Calculated properties

Within MACE-MPA-0 (machine-learned potential), In5AlP3Sb3 (P3m1) (remark: without LO-TO splitting) is found to have a highest zone-center phonon of 392 cm⁻¹.

In₂WBr₆ (Fm-3m, #225) was studied in BEEF-vdW (remark: without LO-TO splitting), where its highest zone-center phonon equals 204 cm⁻¹.

Within r2SCAN+D3(BJ), C28H26N4S4 (P-1) (at 1.5 GPa) (remark: without LO-TO splitting) is found to have a highest zone-center phonon of 3127 cm⁻¹.

Nb₅Fe (C2/m, #12) was studied in SevenNet-l3i5 (machine-learned potential) (remark: without LO-TO splitting), where its highest zone-center phonon equals 236 cm⁻¹.

In the lab, CO2 (alpha-CO2 (cubic), Pa-3) shows a highest zone-centre phonon of 2344 cm⁻¹ (film, 65 K, infrared transmission spectroscopy). CO2-III (Cmce) (at 2 GPa) was studied in LDA (remark: without LO-TO splitting), where its highest zone-center phonon equals 2388 cm⁻¹.

Within PBEsol, Rb₂HCl (P4/mmm, #123) (remark: without LO-TO splitting) is found to have a highest zone-center phonon of 383 cm⁻¹.

Within CHGNet 0.3.0+D3(BJ) (machine-learned potential), a sheet of K2O (remark: without LO-TO splitting) is found to have a highest zone-center phonon of 273 cm⁻¹.

Within PET-MAD-S 1.6 (machine-learned potential), HgGaTe₂ (I4/mcm, #140) (remark: without LO-TO splitting) is found to have a highest zone-center phonon of 222 cm⁻¹.

Mn2IrZn2PtAl2 (P-4m2) was studied in PBEsol (remark: without LO-TO splitting), where its highest zone-center phonon equals 318 cm⁻¹.

KLiSn₄I₁₀ (I422, #97) was studied in MACE-MPA-0 (machine-learned potential) (remark: without LO-TO splitting), where its highest zone-center phonon equals 140 cm⁻¹.

Within MACE-MPA-0 (machine-learned potential), IrNiZn₆ (Pmm2, #25) (remark: without LO-TO splitting) is found to have a highest zone-center phonon of 213 cm⁻¹.

SrWF₆ (Fm-3m, #225) (initially in the Fm-3m phase) was studied in vdW-DF-cx (remark: without LO-TO splitting), where its highest zone-center phonon equals 655 cm⁻¹.

Within MACE-MPA-0 (machine-learned potential), MnMoPtNi (Pmmm, #47) (remark: without LO-TO splitting) is found to have a highest zone-center phonon of 229 cm⁻¹.

Within rVV10, YFeC₂ (P4/nmm, #129) (remark: without LO-TO splitting) is found to have a highest zone-center phonon of 1077 cm⁻¹.

Within PET-OMat-S (machine-learned potential), Mn₃STe₂ (Imm2, #44) (remark: not the ground state; without LO-TO splitting) is found to have a highest zone-center phonon of 264 cm⁻¹.

Within PBEsol, NbTaGe (P4/nmm) (remark: without LO-TO splitting) is found to have a highest zone-center phonon of 260 cm⁻¹.